Computed values

- full-Heusler NbFe2Al, -1% biaxial strain in the (110) plane: SevenNet-l3i5 (machine-learned potential) average volume per atom 13 Å³ per atom
- V5Mo2 (I4/mmm): HSE03 average volume per atom 14 Å³ per atom
- Ti2Ru2NiCuAl2 (No. 115): hybrid DFT (HSE06) average volume per atom 13 Å³ per atom
- YAgF4 (No. 123): DFT (PBEsol) average volume per atom 14 Å³ per atom
- Re2Al (I4/mmm): BLYP average volume per atom 15 Å³ per atom
- ordered Zn0.5Cd0.5O (No. 123), +3.6% uniaxial strain along [001]: MACE-MPA-0 (machine-learned potential) average volume per atom 12 Å³ per atom
- Cd3Hg2S4Te (Imm2), +3% biaxial strain in the (100) plane: DFT (PBEsol) (remark: doubtful: it relaxed to a cell whose proportions differ from the given one's by over 8%) average volume per atom 27 Å³ per atom
- GaAlN2 (Pmmn): DFT (PBEsol) average volume per atom 9 Å³ per atom
- Li2InGaSe4 (I-4), at 6 GPa: optB88-vdW average volume per atom 22 Å³ per atom
- SrTeF6 (No. 12): rev-vdW-DF2 average volume per atom 23 Å³ per atom
- SrSnHgO2I2 (No. 8): DFT (PBEsol) average volume per atom 25 Å³ per atom
- Ba3SrCa2S6 (Cm): DFT (PBEsol) average volume per atom 28 Å³ per atom
- Mg2Cd4TeSSe4 (No. 12), -2.25% biaxial strain in the (001) plane: hybrid DFT (HSE06) average volume per atom 22 Å³ per atom
- Rh2CuAl2 (No. 156): MS-PBEl average volume per atom 15 Å³ per atom
- CuSc2InN (No. 123): DFT-LDA average volume per atom 15 Å³ per atom
- palladium, -0.75% biaxial strain in the (111) plane: rMS-RPBEl average volume per atom 15 Å³ per atom [lab value: unstrained Pd (Fm-3m): volume 14.71 Å³/atom (diffraction)]